Computed values

| formula | space group | case | observed | functional | remark | result |
|---|---|---|---|---|---|---|
| TiGeO₄ | Pmn2₁ | - | - | PBEsol | - | density ρ 5.155 g cm⁻³; avg. NN distance r_NN 1.904 angstrom; a-axis lattice constant 2.910 angstrom; b 9.043 angstrom; lattice constant c 4.517 angstrom; average of the 6 shortest interatomic distances from the Ti site 1.951 angstrom |
| MnZn | Pm-3m | - | a = 3.07 Å (diffraction) | PBE | not the ground state | density ρ 7.447 g cm⁻³; avg. NN distance r_NN 2.593 angstrom; a-axis lattice constant 2.994 angstrom; average of the 8 shortest interatomic distances from the Mn site 2.593 angstrom |
| zinc-blende VN | F-43m | - | VN (rock-salt (B1), Fm-3m): density = 6.13 g/cm³ (theoretical density from lattice constant) | PBE | - | density ρ 4.879 g cm⁻³; avg. NN distance r_NN 1.929 angstrom; a-axis lattice constant 4.455 angstrom; shortest V nearest-neighbor distance 1.929 angstrom |
| YTaO₄ | P-4m2 | - | YTaO4 (phase not stated): density = 7.5 g/cm³ (Nb-activated phosphor) | PBEsol | - | density ρ 8.225 g cm⁻³; avg. NN distance r_NN 2.094 angstrom; a-axis lattice constant 3.553 angstrom; average of the 4 shortest interatomic distances from the Y site 2.170 angstrom |
| hexagonal WO₃ | P6/mmm | - | a = 7.298, c = 3.899 Å (diffraction); WO3 (P21/c): density = 7.16 g/cm³ (crystalline, approximate) | PBE | - | density ρ 6.293 g cm⁻³; avg. NN distance r_NN 1.915 angstrom; a-axis lattice constant 7.442 angstrom; lattice constant c 3.826 angstrom; shortest W nearest-neighbor distance 1.913 angstrom |
| YSc₄GaN₆ | P4mm | - | - | PBEsol | - | density ρ 5.043 g cm⁻³; avg. NN distance r_NN 2.156 angstrom; a-axis lattice constant 3.189 angstrom; lattice constant c 13.68 angstrom; average of the 5 shortest interatomic distances from the Ga site 2.212 angstrom |
| NaGaSSe | P3m1 | - | - | PBE+D3(BJ) | - | density ρ 3.332 g cm⁻³; avg. NN distance r_NN 2.539 angstrom; a-axis lattice constant 3.730 angstrom; lattice constant c 16.85 angstrom; avg. 1NN shell distance (Na site) 2.760 angstrom |
| cubic perovskite CsPbF₃ | - | +1.5% isotropic strain within the (001) plane | unstrained CsPbF3 (Pm-3m): density = 6 g/cm³ | PBEsol | - | density ρ 5.804 g cm⁻³; avg. NN distance r_NN 2.614 angstrom; d_min(F–first shell) 2.390 angstrom; distance from F to its farthest first-shell neighbor 2.438 angstrom; lattice strain perpendicular to the (001) planes -0.512 % |
| MgSi₂O₄ | Imma | - | - | LDA | - | density ρ 3.325 g cm⁻³; avg. NN distance r_NN 1.778 angstrom; a-axis lattice constant 5.266 angstrom; b 6.963 angstrom; lattice constant c 7.871 angstrom; avg. 1NN shell distance (Si site) 1.922 angstrom |
| SiSe2 | P42/mnm | - | SiSe2 (phase not stated): density = 3.665 g/cm³ | PBEsol | - | density ρ 4.901 g cm⁻³; avg. NN distance r_NN 2.406 angstrom; a-axis lattice constant 5.944 angstrom; lattice constant c 3.569 angstrom; average of the 6 shortest interatomic distances from the Si site 2.467 angstrom |
| PbSnBr4 | R-3m | - | - | rev-vdW-DF2 | - | density ρ 5.145 g cm⁻³; avg. NN distance r_NN 3.035 angstrom; a-axis lattice constant 4.372 angstrom; lattice constant c 37.76 angstrom; average of the 3 shortest interatomic distances from the Br site 3.035 angstrom |
| VO2 | I41/amd | - | VO2 (P21/c): density = 4.654 g/cm³ | PBEsol | - | density ρ 4.279 g cm⁻³; avg. NN distance r_NN 1.910 angstrom; a-axis lattice constant 3.749 angstrom; lattice constant c 9.161 angstrom; average of the 6 shortest interatomic distances from the V site 1.915 angstrom |
| Lu₂NiSi₃ | P-6m2 | - | - | PBEsol | - | density ρ 8.037 g cm⁻³; avg. NN distance r_NN 2.494 angstrom; a-axis lattice constant 3.948 angstrom; lattice constant c 7.546 angstrom; average of the 12 shortest interatomic distances from the Lu site 2.959 angstrom |
| FeSi-type RuSi | P213 | - | density = 8.25 g/cm³ (FeSi type), a = 4.7 Å (cubic, T^4) | PBEsol | - | density ρ 8.314 g cm⁻³; avg. NN distance r_NN 2.380 angstrom; a-axis lattice constant 4.690 angstrom; average of the 7 shortest interatomic distances from the Ru site 2.520 angstrom |
| CrFe2Co2Ni7 | P-4m2 | - | - | PBEsol | - | density ρ 9.027 g cm⁻³; avg. NN distance r_NN 2.456 angstrom; a-axis lattice constant 3.500 angstrom; lattice constant c 10.39 angstrom; average of the 12 shortest interatomic distances from the Cr site 2.456 angstrom |
| hexagonal close-packed Ta | - | - | Ta (Im-3m): density = 16600 kg/m³, or 16.6 g/cm³ (at STP) | PBEsol | - | density ρ 16.64 g cm⁻³; avg. NN distance r_NN 2.864 angstrom; a-axis lattice constant 2.864 angstrom; lattice constant c 5.084 angstrom; average of the 12 shortest interatomic distances from the Ta site 2.948 angstrom |